Computed values

When Br6Cs2NaTm elpasolite is calculated with HSE06 (remark: 4f levels left out), the theoretical minimum direct band gap is 5.68 eV. When AlCNZr3 (space group No. 164) is calculated with r2SCAN (remark: metallic, and in good metals electrons carry most of the heat), the electron thermal conductivity ke at room temperature (WF law) is 12 W/(m·K), the Pugh's ductility index (B/G) is 1.43, the longitudinal speed of sound is 7.30 km s⁻¹, the transverse acoustic velocity is 4.39 km s⁻¹, the Debye-averaged speed of sound is 4.86 km s⁻¹, the Debye temperature θD is 580 K and the minimal lattice thermal conductivity (k_min) is 1.4 W/(m·K). When CeRh (space group Cmcm) is calculated with r2SCAN (remark: One compound that might be among its lowest competing phases, Ce5Rh4 (from the Materials Project, space group Pnma, with 36 atoms in its primitive cell), went uncalculated, so the energy above the hull may be too low), the formation energy relative to the convex hull is 0.0 meV atom⁻¹. When Zr2Co3Ga5 (space group Ibam) is calculated with r2SCAN, the formation energy per atom is -0.4 eV/atom. We ran r2SCAN on CaCuGa2Al (space group I-4m2) and found that its shortest Ga–Ga distance is 2.50 angstrom, its shortest Cu–Ga distance is 2.53 angstrom, its shortest Ga–Al distance is 2.53 angstrom and its shortest Ca–Ga distance is 3.14 angstrom. We ran r²SCAN shifted to the HSE06 gap + SOC on At2Cl2Cs2Pb (space group No. 139) and found that its refractive index at 589 nm (E ⊥ c) is 2.07 and its RI at 589 nm (along c) is 2.69. When In2Pd3Ti (space group No. 65) is calculated with r2SCAN, the average Bader charge of Ti is 1.54 e, the average Bader charge of Pd is -0.84 e and the average Bader charge of In is 0.49 e. When Ag2B2SSe3 (space group No. 5) is calculated with r2SCAN, the modulus of rigidity (G) is 22.1 GPa, the Young's modulus E is 60.8 GPa, the Poisson's ratio is 0.37, the ρ is 5.75 g/cm³, the incompressibility K is 78.4 GPa and the elastic anisotropy index Aᵁ is 1.3. We ran r2SCAN on ZrNb2Mo (space group Immm) and found that its average Bader charge of Zr is 1.03 e, its average Bader charge of Nb is 0.00 e and its average Bader charge of Mo is -1.03 e. When MgZn5Ga2 (space group Immm) is calculated with r2SCAN, the volume-normalised absorption cross-section of a small spherical particle in water over 400–700 nm is 8.8 μm²/μm³ and the volume-normalised absorption cross-section of a small spherical particle in water over 700–1350 nm is 2.7 μm²/μm³. When Cl4KTm (space group No. 15) is calculated with r²SCAN+rVV10, the average Bader charge of K is 0.88 e, the average Bader charge of Tm is 2.12 e and the average Bader charge of Cl is -0.75 e. We ran r²SCAN + SOC on CoNaSe3V (space group No. 11) and found that its magnetic anisotropy constant K is 1.32 MJ/m³, its anisotropy energy E_ani is 0.50 meV per magnetic atom and its spin magnetization μ₀M is 0.07 T.